Computed values

Calculations on α-GeSe in Pnma with HSE06@PBE yield a theoretical E$_{gap}$ of 1.16 eV. When it is measured, the band gap is 1.13 eV (single crystal, room-temperature absorption).
Calculations on the (001) surface of SnZnSi$_2$O$_6$ in C2/c (5.1 Å film) with DFT (r2SCAN) yield a theoretical E$_{gap}$ of 4.49 eV.
Calculations on the (10$\bar{1}$0) surface of MgNiO$_2$ in R$\bar{3}$m (3.5 Å film) with PBEsol+U yield a theoretical E$_{gap}$ of 1.96 eV.
With PBE0@PBE, we obtain for the (001) surface of ordered Ge$_{0.5}$Si$_{0.5}$O$_2$ in P2$_1$ (21.1 Å film) a theoretical E$_{gap}$ of 5.60 eV.
With DFT (PBE), we obtain for a (10-10) film of NiTe (about 10 Å thick, with S for the outermost Te) a theoretical E$_{gap}$ of 0.00 eV.
Calculations on the (110) surface of MnFe$_2$Co in P4mm (7.9 Å film) with RPBE yield a theoretical E$_{gap}$ of 0.00 eV.
With DFT (r2SCAN), we obtain for the (010) surface of AuCu$_3$Sn$_4$ in C2/m (4.2 Å film) a theoretical E$_{gap}$ of 0.00 eV.
With TPSS, we obtain for a 2D sheet of 3R-MoSSe in R3m (1 layer) a theoretical E$_{gap}$ of 1.56 eV. In experiments on MoSSe (Janus 1H monolayer, P3m1), the optical gap is 1.75 eV (monolayer, 77 K, photoluminescence).
Calculations on the (11$\bar{2}$0) surface of wurtzite MgO in P6$_3$mc (8.3 Å film) with DFT (PBEsol) yield a theoretical E$_{gap}$ of 3.07 eV. As measured, bulk MgO (Fm-3m) has a band gap of 7.8 eV (direct).
Calculations on MgCdIn$_4$S$_8$ in F$\bar{4}$3m with HSE03 yield a theoretical E$_{gap}$ of 2.34 eV.
Calculations on a sheet of GeBi2Te4 in R-3m (2 layers) with r2SCAN+rVV10 yield a theoretical E$_{gap}$ of 0.88 eV. Measurements on bulk GeBi2Te4 (R-3m) find a band gap of 0.18 eV.
With DFT (PBE), we obtain for a thin (0001)-oriented layer of Rb$_3$Bi (about 12 Å thick, with K for the outermost Rb) (remark: doubtful: the gap is so narrow that the bands may be crossed or inverted) a theoretical E$_{gap}$ of 0.12 eV.